First-principles data

formula	space group	case	functional	result	experiment
SrYAgSe₃	#11	-	r2SCAN	calculated direct gap Eg,dir 1.322 eV	-
LaScO₃(112̄0) surface	#187	11.9 Å film	HISS	calculated direct gap Eg,dir 3.125 eV	bulk LaScO3 (Pnma): band gap = 6.0 eV (onset of optical conductivity)
La₂YIn₃Te₆	#12	-	BEEF-vdW	calculated direct gap Eg,dir 0.824 eV	-
KBiSeTe(112̄0) surface	#160	6.6 Å film	PBEsol	calculated direct gap Eg,dir 0.916 eV	-
BaZnO2	Pna21	(100) surface, 15.8 Å film	HISS	calculated direct gap Eg,dir 3.536 eV	-
SnGeSi₄	#119	-	HSE06	calculated direct gap Eg,dir 0.811 eV; mh* (harmonic average over directions) 0.180 m₀	-
BaCrO4	I41/amd	(110) surface, 8.3 Å film	HSE06	calculated direct gap Eg,dir 4.018 eV	bulk BaCrO4 (Pnma): band gap = 2.63 eV
CaSn₂Te₃(010) surface	#71	9.4 Å film	PBEsol	calculated direct gap Eg,dir 0.742 eV	-
Li₂MgZnN₂(112̄0) surface	#160	5.2 Å film	r2SCAN	calculated direct gap Eg,dir 1.039 eV	-
Ga5P3As2	C2	(100) surface, 17.5 Å film	WC	calculated direct gap Eg,dir 1.124 eV	GaP0.6As0.4 (alloy, F-43m): smallest direct gap = 2.16 eV (polycrystal, 1e+17 carriers per cm³, 300 K, electroreflectance)
perovskite YGaO₃(001) surface	-	10.5 Å film	HSE03+SOC	calculated direct gap Eg,dir 4.115 eV	-
RbLi2F3	I4/mmm	(100) surface, 7.7 Å film	WC	calculated direct gap Eg,dir 5.870 eV	-
RbScO2	-	(110) film, about 10 Å thick (on the ordered crystal's own axes)	HISS	calculated direct gap Eg,dir 4.587 eV	-
Ga5PSb4	Imm2	(100) surface, 8.5 Å film	sX-LDA	calculated direct gap Eg,dir 1.095 eV	-
SrMg₂O₃(100) surface	#71	10.0 Å film	optB88-vdW	calculated direct gap Eg,dir 2.687 eV	-
GaAlNAs(110) surface	#31	12.6 Å film	PBEsol	calculated direct gap Eg,dir 0.272 eV	-